| crystal | space group | case | theory | remark | result | experiment |
|---|---|---|---|---|---|---|
| TiWCo9Cu | R3m, #160 | +1.5% uniaxial strain along [1-100] | GGA-PBEsol | - | lattice parameter a 5.071 Å; c 18.19 Å; crystallographic density D_x 10.27 g/cm^3; mean nearest-neighbor separation 2.460 Å; shortest W–neighbor distance in the first coordination shell 2.453 Å; maximum first-shell bond length around tungsten 2.554 Å | - |
| ZrTiGe2O8 | I-4, #82 | +2.4% biaxial strain in the (001) plane | HSE06 hybrid DFT | - | lattice parameter a 4.884 Å; c 10.19 Å; crystallographic density D_x 5.636 g/cm^3; mean nearest-neighbor separation 1.840 Å; shortest Zr–neighbor distance in the first coordination shell 2.145 Å; maximum first-shell bond length around zirconium 2.252 Å | - |
| TaPtSe2Te2 | - | sheet | GGA-PBEsol | - | lattice parameter a 3.636 Å; unit-cell edge length b 6.110 Å; mean nearest-neighbor separation 2.584 Å; out-of-plane distance between the outermost atoms 3.715 Å | - |
| Cu4ZrSnS6 | Cm, #8 | - | r2SCAN meta-GGA | - | lattice parameter a 6.672 Å; unit-cell edge length b 11.34 Å; c 6.639 Å; crystallographic density D_x 4.556 g/cm^3; mean nearest-neighbor separation 2.318 Å; angle β between the conventional lattice vectors a and c 107.7 deg | - |
| Cu2MnZrS4 | Fmm2, #42 | - | GGA-PBEsol | - | lattice parameter a 7.630 Å; unit-cell edge length b 7.645 Å; c 10.65 Å; crystallographic density D_x 4.294 g/cm^3; mean nearest-neighbor separation 2.303 Å | - |
| Zr3TiSe4 | Fdd2 | - | r2SCAN meta-GGA | - | lattice parameter a 12.15 Å; unit-cell edge length b 14.55 Å; c 7.020 Å; crystallographic density D_x 6.826 g/cm^3; mean nearest-neighbor separation 2.698 Å; shortest Se–neighbor distance in the first coordination shell 2.679 Å | - |
| Ba2Sr2Se3Te | Pmmm, #47 | -1% biaxial strain in the (001) plane | HSE06 hybrid DFT | - | lattice parameter a 4.613 Å; unit-cell edge length b 6.486 Å; c 9.409 Å; crystallographic density D_x 4.804 g/cm^3; mean nearest-neighbor separation 3.230 Å; shortest Ba–neighbor distance in the first coordination shell 3.209 Å | - |
| Cu2V2Se3S3 | Pm | -1.5% uniaxial strain along [001] | r²SCAN+D3(BJ) | - | lattice parameter a 6.549 Å; unit-cell edge length b 3.300 Å; c 8.744 Å; crystallographic density D_x 5.282 g/cm^3; mean nearest-neighbor separation 2.351 Å; shortest S–neighbor distance in the first coordination shell 2.280 Å | - |
| Ni2In | Cmcm, #63 | +3% uniaxial strain along [100] | r2SCAN meta-GGA | - | lattice parameter a 3.676 Å; unit-cell edge length b 11.43 Å; c 3.883 Å; crystallographic density D_x 9.455 g/cm^3; mean nearest-neighbor separation 2.565 Å; shortest Ni–neighbor distance in the first coordination shell 2.558 Å | - |
| K2TlPO4 | Imm2, #44 | - | HSE06 hybrid DFT | - | lattice parameter a 5.716 Å; unit-cell edge length b 8.182 Å; c 6.063 Å; crystallographic density D_x 4.422 g/cm^3; mean nearest-neighbor separation 1.929 Å | - |
| La4CuO7 | C2/m, #12 | +1.6% uniaxial strain along [100] | r2SCAN meta-GGA | - | lattice parameter a 13.56 Å; unit-cell edge length b 4.022 Å; c 9.242 Å; crystallographic density D_x 6.660 g/cm^3; mean nearest-neighbor separation 2.199 Å; shortest O–neighbor distance in the first coordination shell 1.916 Å | - |
| elemental selenium | C222_1, #20 | -0.5% uniaxial strain along [100] | rev-vdW-DF2 | - | lattice parameter a 5.357 Å; unit-cell edge length b 8.963 Å; c 4.678 Å; crystallographic density D_x 4.670 g/cm^3; mean nearest-neighbor separation 2.309 Å; shortest Se–neighbor distance in the first coordination shell 2.309 Å | unstrained Se (hexagonal (metallic), P3121): density = 4.79 g/cm³ |
| LaYSc2O6 | P4/mmm | - | r2SCAN meta-GGA | - | lattice parameter a 4.026 Å; c 8.048 Å; crystallographic density D_x 5.268 g/cm^3; mean nearest-neighbor separation 2.170 Å | - |
| ZrTiSe2S2 | P2/m | +0.75% biaxial strain in the (100) plane | HSE06+D3 | - | lattice parameter a 6.087 Å; unit-cell edge length b 3.626 Å; c 6.267 Å; crystallographic density D_x 4.338 g/cm^3; mean nearest-neighbor separation 2.497 Å; shortest Se–neighbor distance in the first coordination shell 2.564 Å | - |
| NiCu2Sn4 | R-3m, #166 | -4.5% biaxial strain in the (0001) plane | r2SCAN meta-GGA | - | lattice parameter a 4.018 Å; c 27.99 Å; crystallographic density D_x 8.408 g/cm^3; mean nearest-neighbor separation 2.574 Å; shortest Ni–neighbor distance in the first coordination shell 2.540 Å; maximum first-shell bond length around nickel 2.591 Å | - |
| C2H2N2S | Pnma, #62 | at 2 GPa | r²SCAN+D3(BJ) | - | lattice parameter a 9.678 Å; unit-cell edge length b 5.754 Å; c 6.135 Å; crystallographic density D_x 1.674 g/cm^3; mean nearest-neighbor separation 1.190 Å; shortest H–neighbor distance in the first coordination shell 1.018 Å | - |
| In4Al2P5As | P3m1, #156 | +0.8% biaxial strain in the (0001) plane | HSE06 hybrid DFT | - | lattice parameter a 4.122 Å; c 20.02 Å; crystallographic density D_x 4.189 g/cm^3; mean nearest-neighbor separation 2.482 Å; shortest In–neighbor distance in the first coordination shell 2.537 Å; maximum first-shell bond length around indium 2.579 Å | - |
| Al6BAs7 | R3m, #160 | +2.25% biaxial strain in the (0001) plane | HSE06 hybrid DFT | - | lattice parameter a 4.018 Å; c 67.09 Å; crystallographic density D_x 3.702 g/cm^3; mean nearest-neighbor separation 2.397 Å; shortest Al–neighbor distance in the first coordination shell 2.454 Å; maximum first-shell bond length around aluminum 2.463 Å | - |
| MgV2O2F8 | C2/m, #12 | at 1 GPa | HSE06+D3 | - | lattice parameter a 8.431 Å; unit-cell edge length b 6.390 Å; c 7.388 Å; crystallographic density D_x 2.888 g/cm^3; mean nearest-neighbor separation 1.747 Å; shortest F–neighbor distance in the first coordination shell 1.795 Å | - |
| Ta4InGa | C2/m | -1% biaxial strain in the (001) plane | r2SCAN meta-GGA | - | lattice parameter a 9.567 Å; unit-cell edge length b 3.381 Å; c 7.123 Å; crystallographic density D_x 14.04 g/cm^3; mean nearest-neighbor separation 2.824 Å; shortest In–neighbor distance in the first coordination shell 2.922 Å | - |
| KCdCO3F | P-6m2, #187 | - | r2SCAN meta-GGA | - | lattice parameter a 5.052 Å; c 4.435 Å; crystallographic density D_x 3.904 g/cm^3; mean nearest-neighbor separation 1.763 Å | a = 5.129, c = 4.428 Å (hexagonal KCaCO3F-type, 300 K, powder XRD) |
| La2CoAg | P2_1/m, #11 | -0.75% uniaxial strain along [010] | r2SCAN meta-GGA | - | lattice parameter a 5.897 Å; unit-cell edge length b 4.512 Å; c 8.141 Å; crystallographic density D_x 7.284 g/cm^3; mean nearest-neighbor separation 2.763 Å; shortest La–neighbor distance in the first coordination shell 2.634 Å | - |
| Ba2HfBiO6 | P-1, #2 | -0.8% biaxial strain in the (010) plane | r2SCAN meta-GGA | - | lattice parameter a 5.970 Å; unit-cell edge length b 6.054 Å; c 5.992 Å; crystallographic density D_x 8.159 g/cm^3; mean nearest-neighbor separation 2.215 Å; shortest O–neighbor distance in the first coordination shell 2.063 Å | - |
| Mn3GaVSe8 | R3m, #160 | - | GGA-PBEsol | doubtful | lattice parameter a 7.138 Å; c 16.87 Å; crystallographic density D_x 6.138 g/cm^3; mean nearest-neighbor separation 2.383 Å | - |
| La2Cu2O5 | Pbam | -1.6% biaxial strain in the (100) plane | r2SCAN meta-GGA | - | lattice parameter a 5.550 Å; unit-cell edge length b 10.34 Å; c 3.832 Å; crystallographic density D_x 7.325 g/cm^3; mean nearest-neighbor separation 2.038 Å; shortest Cu–neighbor distance in the first coordination shell 1.909 Å | La2Cu2O5 (Pbam): a = 5.535, b = 10.449, c = 3.873 Å (10 K, diffraction, on the paper's own axes) |
| Pd3Si4 | C2/m, #12 | - | r2SCAN meta-GGA | - | lattice parameter a 11.95 Å; unit-cell edge length b 3.672 Å; c 5.052 Å; crystallographic density D_x 6.495 g/cm^3; mean nearest-neighbor separation 2.438 Å; angle β between the conventional lattice vectors a and c 95.57 deg | - |
| TiPt2CoGe2 | P-6m2, #187 | - | GGA-PBEsol | - | lattice parameter a 4.309 Å; c 5.302 Å; crystallographic density D_x 12.51 g/cm^3; mean nearest-neighbor separation 2.540 Å; shortest Co–neighbor distance in the first coordination shell 2.488 Å; maximum first-shell bond length around cobalt 2.817 Å | - |
| HfTa4C3N | Cm, #8 | -0.5% uniaxial strain along [100] | r2SCAN meta-GGA | - | lattice parameter a 9.919 Å; unit-cell edge length b 4.459 Å; c 7.027 Å; crystallographic density D_x 14.31 g/cm^3; mean nearest-neighbor separation 2.150 Å; shortest Ta–neighbor distance in the first coordination shell 2.124 Å | - |
| Hf2Ti2MoIr3 | I-4m2, #119 | -0.5% biaxial strain in the (001) plane | r2SCAN meta-GGA | - | lattice parameter a 4.513 Å; c 12.65 Å; crystallographic density D_x 14.50 g/cm^3; mean nearest-neighbor separation 2.751 Å; shortest Ti–neighbor distance in the first coordination shell 2.748 Å; maximum first-shell bond length around titanium 3.191 Å | - |
| CdMn3Se2Te2 | R3m, #160 | - | GGA-PBEsol | not the ground state | lattice parameter a 4.304 Å; c 42.22 Å; crystallographic density D_x 5.078 g/cm^3; mean nearest-neighbor separation 2.586 Å; shortest Se–neighbor distance in the first coordination shell 2.501 Å; maximum first-shell bond length around selenium 2.642 Å | - |
| Li2CaMgCl6 | R3, #146 | - | GGA-PBEsol | - | lattice parameter a 6.427 Å; c 17.67 Å; crystallographic density D_x 2.294 g/cm^3; mean nearest-neighbor separation 2.495 Å | - |
| palladosilicide (dipalladium silicide) | - | -3% biaxial strain in the (11-20) plane | r2SCAN meta-GGA | - | lattice parameter a 6.408 Å; c 3.396 Å; crystallographic density D_x 9.579 g/cm^3; mean nearest-neighbor separation 2.436 Å; shortest Pd–neighbor distance in the first coordination shell 2.389 Å; maximum first-shell bond length around palladium 2.851 Å | unstrained Pd2Si (Fe2P type, P-62m): a = 6.493 Å, density = 9.589 g/cm³ (X-ray density) |